Simulation summary

[SevenNet-0 (machine-learned potential)] K2NaNbSe4 (I-42m) (remark: without LO-TO splitting): highest zone-center phonon = 289 cm-1
[HSE06] WMo3O12 (P1), (001) biaxial strain, ε∥ = +3%, ε⊥ = 0: calculated band gap = 2.9 eV
[r2SCAN] FeNb3 (Fm-3m), constrained to the Nb3Ru lattice: magnetic moment = 0.4 μB/atom
[PBEsol] AlY2LaN (P4/mmm): formation energy = -0.9 eV/atom
[PBEsol] LiNbO3-type SnZnO3 (R3c): volume = 11 Å³/atom
[rVV10] Ge3H12GaN (R3m): elastic constant C44 = 4.96 GPa
[rSCAN] hcp Ru (P63/mmc): density of states within about 0.2 eV of the Fermi level = 0.770 states/eV per atom, mean Fermi velocity = 6.772 10⁵ m/s
[r2SCAN] 4H-SiC, external pressure of 5 GPa: volume = 10 Å³/atom [expt.: SiC (R3m) at ambient pressure: volume = 10.35 Å³/atom (diffraction)]
[HISS] SnMgSSe (C2/m): calculated band gap = 1.8 eV
[rev-vdW-DF2] AuAgPt2 (P2/m): density of states within about 0.2 eV of the Fermi level = 0.505 states/eV per atom, mean Fermi velocity = 6.115 10⁵ m/s
[r2SCAN] RhNiF6 (R-3), constrained to the ZnRhF6 lattice: magnetic moment = 0.4 μB/atom
[r2SCAN] CuTi6Te2 (P-62m): lattice constant a = 7.110 Å, lattice constant c = 3.621 Å, density = 6.348 g/cm³, mean distance to the nearest neighbour = 2.659 Å
[PBEsol] AgMnCdAlO4 (I-4): density of states within about 0.4 eV of the Fermi level = 0.383 states/eV per atom, spin polarisation near the Fermi level = 93.69 %, shear modulus (Hill average) = 14.99 GPa, Young's modulus (Hill average) = 43.17 GPa, highest zone-centre vibration of the computed cell = 687.6 cm⁻¹, largest spin moment on one atom = 3.963 μB
[HSE06+D3(BJ)] Sn3HfSSe7 (P3m1), (0001) biaxial strain, ε = -2.4%: calculated band gap = 0.8 eV
[HSE06] zincblende MgS: lattice constant a = 5.663 Å, density = 2.062 g/cm³, mean distance to the nearest neighbour = 2.452 Å, mean distance from Mg to its 4 nearest neighbours = 2.452 Å [expt.: a = 5.62 Å (zincblende); MgS (cubic, Fm-3m): density = 2.68 g/cm³ (theoretical density)]
[SG4] Al4NP3 (P-4m2): transverse speed of sound in a polycrystal = 4.358 km/s, elastic Debye temperature = 561.5 K